DFT results

Within HSE, Ca3SiO5 [P-43m, No. 215] is found to have a calculated bandgap energy of 4.9 eV.

intermetallic ScRhCuAu [Pmmm, No. 47] (at the lattice parameters of ScRhPtAu) was studied in HSE, where its calculated bandgap energy equals 0.0 eV.

In experiments on unstrained AgNCO (Cmcm), the optical gap is 4.0 eV (optical). AgNCO [Cmcm] (+0.8% biaxial strain in the (010) plane) was studied in HSE06+D3 (remark: doubtful: it relaxed to a cell whose proportions differ from the given one's by over 8%), where its calculated bandgap energy equals 3.6 eV.

BaWAs3 [C2/m] was studied in HISS, where its calculated bandgap energy equals 0.0 eV.

Within r²SCAN, calcium tantalum oxide (CaTaO3) [P4/mbm, No. 127] is found to have a calculated bandgap energy of 0.0 eV.

Within DFT-LDA, Au2GeSTe2 [P3m1, No. 156] is found to have a calculated bandgap energy of 0.0 eV.

intermetallic In4LaY [F-43m, No. 216] was studied in rSCAN, where its calculated bandgap energy equals 0.0 eV.

Within GGA-PBEsol, beryllium copper chloride (BeCu2Cl4) [I-42m, No. 121] (under 4 GPa pressure) is found to have a calculated bandgap energy of 2.4 eV.

KNbO3 [Amm2] was studied in r²SCAN, where its calculated bandgap energy equals 2.5 eV.

HPbSeCl [C2/m, No. 12] (+3% biaxial strain parallel to (001)) was studied in r2SCAN+rVV10, where its calculated bandgap energy equals 2.0 eV.

Experiment gives MnSi (P213) a band gap of 0 eV (a metal, no gap). Within PBEsol+SOC, B20 MnSi is found to have a calculated bandgap energy of 0.0 eV.

Within HSE, BaCa2SeO6 [R-3] (-1% biaxial strain in the (0001) plane) is found to have a calculated bandgap energy of 4.7 eV.

As measured, Ag2S (P21/c) has a band gap of 1.14 eV. Within GW (G0W0 from r2SCAN), silver sulfide (Ag2S) [Cmcm, No. 63] is found to have a calculated bandgap energy of 1.9 eV.

Pb3CdTeS3 [Pmmm] was studied in HSE, where its calculated bandgap energy equals 0.3 eV.

Experiment gives InAs (wurtzite, P63mc) a band gap of 0.48 eV (nanostructure, 10 K, polarized photocurrent spectroscopy). Within sX-LDA, wurtzite InAs (-4.5% biaxial strain parallel to (0001)) (remark: doubtful: the gap is so narrow that the bands may be crossed or inverted) is found to have a calculated bandgap energy of 0.1 eV.

In experiments on unstrained BaSi2 (Pnma), the band gap is 1.3 eV. BaSi2 [P4332] (+1.5% uniaxial strain along [001]) was studied in r²SCAN (remark: doubtful: the gap is so narrow that the bands may be crossed or inverted), where its calculated bandgap energy equals 0.1 eV.

Within PBE0-1/3, Zn4HgSTe4 [I-4, No. 82] is found to have a calculated bandgap energy of 2.9 eV.

HfRuIrAl [F-43m] (+2% uniaxial strain along [111], other dimensions held) was studied in HSE, where its calculated bandgap energy equals 0.5 eV.

In the lab, unstrained CdSnP2 (I-42d) shows a band gap of 1.23 eV (77 K, direct, A transition, photoluminescence). Within B1WC, cadmium tin phosphide (CdSnP2) [I-42d, No. 122] (at the lattice parameters of CdGeP2) is found to have a calculated bandgap energy of 1.7 eV.

In the lab, ZnBaOS (Cmcm) shows a band gap of 3.9 eV (powder, diffuse reflectance). ZnBaOS [P3m1, No. 156] was studied in evGW@r2SCAN, where its calculated bandgap energy equals 4.1 eV.

Within DFT-LDA, Hg5SeTe4 [I-4m2] (on the lattice of Cd5SeTe4) is found to have a calculated bandgap energy of 0.0 eV.

Within DD-RSH-CAM, lanthanum lutetium yttrium oxide (LaLuY2O6) [Pm, No. 6] (+0.5% uniaxial deformation along [100]) is found to have a calculated bandgap energy of 6.7 eV.

Within DFT-LDA, Hf2SSe2Te [Pm] is found to have a calculated bandgap energy of 0.0 eV.

Within HSE06+D3(BJ), BiAuOSe [P4/nmm, No. 129] (at the lattice parameters of AgBiOSe) is found to have a calculated bandgap energy of 0.5 eV.